{"compound": "LiBeAs", "space_group": "P4/nmm", "observed": "a = 3.749, c = 6.219 Å (diffraction), density = 3.41 g/cm³ (ZrSiS type, single crystal)", "method": "LDA", "a-axis lattice constant [Å]": 3.686, "unit-cell parameter c [Å]": 6.085, "density [g/cm³]": 3.651, "mean nearest-neighbour distance [Å]": 2.398, "minimum atomic pair distance r_min [Å]": 2.298}
{"compound": "WMoSi4", "space_group": "C2/m", "system": "neutral W vacancy, 36-atom cell, from the pure elements", "method": "PBEsol", "formation energy [eV]": 3.33}
{"compound": "Sn2Si4C5Ge", "space_group": "No. 6", "system": "Bi at the Sn position (Bi_Sn) (4-fold site), sublattice concentration 1/4", "method": "r2SCAN", "a-axis lattice constant [Å]": 4.627, "b [Å]": 3.190, "unit-cell parameter c [Å]": 10.98, "⟨d⟩ from the doped site to its 2 NNs [Å]": 2.562, "relative variation of the volume per atom [%]": 1.966}
{"compound": "tetragonal SnO", "system": "2D sheet, number of layers: 5", "observed": "SnO (P4/nmm): electron affinity = 3.8 eV (printed film about 4 nm thick, UPS)", "method": "r2SCAN+rVV10", "electron affinity (EA) [eV]": 3.93}
{"compound": "(11-20) ZrRuN2 surface", "space_group": "No. 166", "system": "9.9-Å-thick slab", "method": "LDA", "remark": "doubtful: it includes the strain energy of another functional's geometry", "E_surf [J/m^2]": 3.28}
{"compound": "ordered Hf0.25Zr0.75N", "space_group": "No. 221", "system": "Ta at the Hf position (Ta_Hf), sublattice concentration 1/4", "method": "PBE", "electronic DOS in a window of about ±0.4 eV centered on the Fermi energy [states/eV per atom]": 0.309}
{"compound": "YScSi3N4O3", "space_group": "No. 35", "method": "PBEsol", "E_f [eV per atom]": -2.14}
{"compound": "(0001) corundum-type In2O3 surface", "space_group": "No. 167", "system": "4.9-Å-thick slab", "observed": "In2O3 (Ia-3): ionisation energy = 8.15 eV", "method": "PBEsol", "ionization potential (IP) [eV]": 5.61}